InVF$_3$ (C2/m); r2SCAN+U; volumetric mass density 3.87 g/cm^3; formation energy with respect to competing phases 81 meV per atom
KVO3 (C2/c); PBEsol; computed VBM–CBM gap 3.21 eV [experiment: KVO3 (Pbcm): band gap = 3.1 eV (powder, 295 K, diffuse reflectance)]
Ti$_2$O$_2$N (Pnma); PBE; E$_f$ -2.32 eV atom⁻¹
EuGdLuO$_4$ (Pmc2$_1$); r²SCAN; V/N 14.5 A^3/atom
NiCu$_2$ (I4/mmm); r²SCAN; V/N 11.0 A^3/atom
K$_3$U$_4$O$_{12}$ (P4mm); r2SCAN+U; E$_f$ -3.17 eV atom⁻¹
EuAc3O4S2 (P3m1); r²SCAN; computed E$_g$ (direct) 0.18 eV
BaAl$_2$TiO$_6$ (P1); r2SCAN+U; net spin moment 0.00 μB per atom
HfAu (P4/nmm); r²SCAN; bulk modulus B 153 GPa
CaAuBi (P63mc); r²SCAN; V/N 27.0 A^3/atom [experiment: CaAuBi (F-43m): volume = 26.80 Å³/atom (diffraction)]
monoclinic B$_{4}$CuLi$_{2}$O$_{10}$Pb$_{2}$ (C2/c); r²SCAN (remark: the magnetic order is undecided); net spin moment 0.00 μB per atom
ordered K$_{0.5}$Li$_{0.5}$PO$_3$ (C2), gap: HSE06, wavelength: 589, thickness: 500; r2SCAN with independent particles and HSE06's gap, where absorption reaches 1 per μm (remark: by direct transitions alone, 0.63 eV above the indirect gap); optical absorption edge taken at α = 1 μm⁻¹ 8.09 eV
molybdenum mononitride (Cmce), nonmagnetic calculation; r²SCAN; volumetric mass density 9.06 g/cm^3; E$_{coh}$ 5.73 eV atom⁻¹; density of states at the Fermi energy 0.316 per eV per atom [experiment: MoN (hexagonal): density = 9.2 g/cm³ (298 K)]
YZrBi (I4/mmm); r²SCAN; max. atomic moment 0.13 μ_B; magnetic polarization J 0.07 T; magnitude of the spin polarisation P at the Fermi energy 29 %; lowest energy among non-FM spin configurations, referenced to FM 2.2 meV per magnetic atom
trigonal AuBa$_{2}$N (No. 164); HSE06; computed E$_g$ (direct) 0.91 eV
BaGeO$_2$Te (Pma2); r2SCAN+rVV10; net spin moment 0.00 μB per atom